| Compound | Symmetry | Case | Method | Remark | Result | measured |
|---|---|---|---|---|---|---|
| Co₃Ir | Cmc2₁ | +1.6% biaxial strain in (001), no Poisson relaxation | PBE | - | density of states within about 0.2 eV of the Fermi energy 1.096 states/eV per atom; spin polarization P close to the Fermi level -31.66 %; maximum local spin moment 1.793 Bohr magnetons; average in-plane stress (σxx + σyy)/2 (tensile > 0) 7.842 GPa | - |
| skutterudite Os₄LaSb₁₂ | - | pressurized to 2 GPa | PBE | - | volume 24.2 Å³/atom | - |
| Ni₄WNb₃Si₄ | Pm | -2.4% (001) biaxial strain | PET-MAD-S 1.6 (machine-learned potential) | - | volume 12.8 Å³/atom | - |
| gamma-iron(II) orthosilicate | Fd3̄m | +3% biaxial strain in (001), no Poisson relaxation | PBE | - | nearest-neighbor distance averaged over all atoms 1.813 angstrom; shortest Si–X distance (X in the first shell) 1.683 angstrom; distance from Si to its farthest first-shell neighbor 1.683 angstrom | - |
| ordered Li₃OCl₀.₅Br₀.₅ | P4/mmm | -1% (001) biaxial strain | r2SCAN | - | min. optical phonon freq. at Γ (imag. as negative) 117.2 cm-1 | - |
| LaB₂ | P6/mmm | - | PBEsol | - | lattice constant a 3.294 angstrom; lattice constant c 4.261 angstrom; crystal density 6.657 g cm⁻³; nearest-neighbor distance averaged over all atoms 2.220 angstrom; shortest B–X distance (X in the first shell) 1.902 angstrom; distance from B to its farthest first-shell neighbor 1.902 angstrom | - |
| ordered Al₀.₂₅Ga₀.₇₅P | P4̄3m | - | LDA | - | min. optical phonon freq. at Γ (imag. as negative) 101.4 cm-1 | - |
| PbTiBa₂O₆ | Amm2 | +3.6% (100) biaxial strain | r2SCAN | - | reciprocal of the direction-averaged inverse hole effective mass 1.363 mₑ | - |
| SnTiPb₂O₆ | P4/mmm | - | PBE | - | lattice constant a 5.709 angstrom; lattice constant c 4.064 angstrom; crystal density 8.486 g cm⁻³; nearest-neighbor distance averaged over all atoms 2.164 angstrom | - |
| Al₂Ga₃InN₆ | Cm | - | PBE+D3(BJ) | doubtful | reciprocal of the direction-averaged inverse hole effective mass 0.642 mₑ | - |
| NbTa₂Hf₂C₅ | R3̄m | +2% biaxial strain in (0001), no Poisson relaxation | PBEsol | - | density of states within about 0.2 eV of the Fermi energy 0.269 states/eV per atom; E_strain 19.30 meV atom⁻¹; average in-plane stress (σxx + σyy)/2 (tensile > 0) 13.27 GPa | - |
| Ga4Sn3Pb | I-42m | - | PBEsol | - | volume 23.2 Å³/atom | - |
| TaCu | Cmmm | on the lattice of TaAg | PET-OMat-S (machine-learned potential) | without LO-TO splitting | highest Γ-point phonon frequency 109 cm-1 | - |
| VZrTe₈ | P422 | [110] axis strained uniaxially by +0.5% | PBEsol | - | lattice constant a 6.446 angstrom; lattice constant c 6.881 angstrom; crystal density 6.755 g cm⁻³; nearest-neighbor distance averaged over all atoms 2.828 angstrom; shortest Te–X distance (X in the first shell) 2.816 angstrom; distance from Te to its farthest first-shell neighbor 2.936 angstrom | - |
| Ba2RuNbO6 | Fm-3m | - | SevenNet-l3i5 (machine-learned potential) | - | E_f -2.34 eV/atom | - |
| rutile TiO2 | P42/mnm | - | HSE03 | - | calculated smallest valence-to-conduction band gap at the same k-point 3.043 eV | smallest direct gap = 3.2 eV (rutile) |
| ZrAl₂BaO₆ | R32 | pressurized to 2 GPa | PBEsol | without LO-TO splitting | highest Γ-point phonon frequency 760 cm-1 | - |
| TaGeSi | I4mm | - | SCAN | - | density of states within about 0.2 eV of the Fermi energy 0.274 states/eV per atom; average Fermi velocity 7.945 10⁵ m/s | - |
| ordered InP₀.₅Sb₀.₅ | P3m1 | - | r2SCAN | doubtful: it includes the strain energy of another functional's geometry | E_f -0.25 eV/atom | - |
| MgZnSi2O6 | R3 | - | PBEsol | - | G_Hill 101.1 GPa; VRH Young's modulus 259.2 GPa; elastic tensor component C11 432.0 GPa; elastic tensor component C12 152.6 GPa; elastic tensor component C13 83.29 GPa | - |
| Ni₆PdFe | P4/mmm | +4.5% (001) biaxial strain | PET-OMat-S (machine-learned potential) | - | volume 11.9 Å³/atom | - |
| CuBS₂ | I4̄2d | - | GW (G₀W₀@PBEsol) | - | calculated band gap 2.41 eV | optical gap = 3.61 eV (at an unstated temperature, by diffuse reflectance, on a powder) |
| Na₆CSe | Pmmm | - | PBEsol | - | volume 28.0 Å³/atom | - |
| TaZr₄C₅ | I4/mmm | [100] axis strained uniaxially by +0.8% | PBE | - | density of states within about 0.2 eV of the Fermi energy 0.199 states/eV per atom | - |